Simulation summary

Task: estimate the WC result for monoclinic cobalt monosilicide (CoSi) [P2₁/c, No. 14].
Answer: DOS within ~0.2 eV of EF 0.164 states/eV per atom

Q: What does MS-B86bl give for Nb substituting for V in Ta2V3Co [R-3m] (1 in 12) (remark: doubtful: it includes the strain energy of another functional's geometry)?
A: The ΔE_sub is 0.68 eV.

Task: estimate the N12 result for hexagonal Nb₂CuC(11-20) [P6₃/mmc, No. 194] (4.7 Å film).
Answer: DOS within ~0.2 eV of EF 0.832 states/eV per atom

Q: What does MACE-MPA-0+D3(BJ) (machine-learned potential) give for Y2AlGaO6 [P21/c]?
A: The compression modulus is 193 GPa.

Task: estimate the DFT-PBEsol result for rhombohedral La₃In₃Sc₂O₁₂ [R3, No. 146].
Answer: me* 0.44 m₀

Q: What does DFT-r2SCAN give for P substituting for N (6-fold site) in hexagonal SrHf₃N₄ [P6₃/mmc, No. 194] (1 in 24)?
A: The lattice parameter along the a axis is 3.280 Å, the c-axis length is 22.46 Å, the average of the 6 shortest interatomic distances from the doping site is 2.482 Å and the change in average atomic volume is 2.283 %.

Task: estimate the DFT-r2SCAN result for monoclinic bismuth orthoborate (BiBO₃) [P2₁/c, No. 14].
Answer: volume per atom 13.1 Å³ per atom
Measurements on BiBO3 (P21/c) find a volume of 13.07 Å³/atom (diffraction).

Q: What does vdW-DF2 give for monoclinic K₂CdSbH(100) [P2₁/m, No. 11] (14.1 Å film)?
A: The specific surface energy is 0.22 J m-2.

Task: estimate the EV93 result for orthorhombic MgHg₂Se₃ [Imm2, No. 44].
Answer: me* 0.08 m₀

Task: estimate the r2SCAN+D3(BJ)-ATM result for hexagonal CsVI₃(10-10) [P6₃/mmc, No. 194] (6.9 Å film) (remark: not the ground state).
Answer: largest atomic spin magnetic moment 2.785 μ_B

Task: estimate the vdW-DF-cx result for monoclinic Ru₂Ni₆InSi₁₅ [Cm, No. 8].
Answer: DOS within ~0.4 eV of EF 0.264 states/eV per atom

Q: What does N12 give for a neutral Li interstitial in triclinic SrPbTi₂O₆ [P-1, No. 2] (40-atom cell) (remark: doubtful)?
A: The M_tot per cell is 0.002 μ_B and the largest atomic spin magnetic moment is 0.000 μ_B.

Task: estimate the LAK result for the (001) surface of monoclinic strontium selenate (SrSeO₄) [P2₁/c, No. 14] (10.4 Å film).
Answer: IP 7.79 eV

Task: estimate the r2SCAN+D3(BJ)-ATM result for Au substituting for Pd (site 2 of 2) in orthorhombic Ti₃Pd₄Ag [Pmma, No. 51] (1 in 16) (remark: doubtful: it includes the strain energy of another functional's geometry).
Answer: ΔE_sub 0.29 eV

Q: What does DFT (LDA) give for orthorhombic Mg₅YPt [Cmcm, No. 63]?
A: The DOS within ~0.4 eV of EF is 0.487 states/eV per atom.

Q: What does r2SCAN+rVV10 give for a neutral Pt vacancy (site 2 of 4) in tetragonal HfMn₂Pt₉ [P4/mmm, No. 123] (24-atom cell)?
A: The DOS within ~0.4 eV of EF is 0.633 states/eV per atom, the spin polarization near the Fermi level is 18.20 %, the M_tot per cell is 17.43 μ_B and the largest atomic spin magnetic moment is 4.229 μ_B.